Computed values

| crystal | space group | theory | volume [Å³ per atom] | experiment |
|---|---|---|---|---|
| hexagonal zinc germanium nitride | P$\bar{6}$m2 | LDA | 12.3 | ZnGeN2 (Pna21): volume = 11.40 Å³/atom (diffraction) |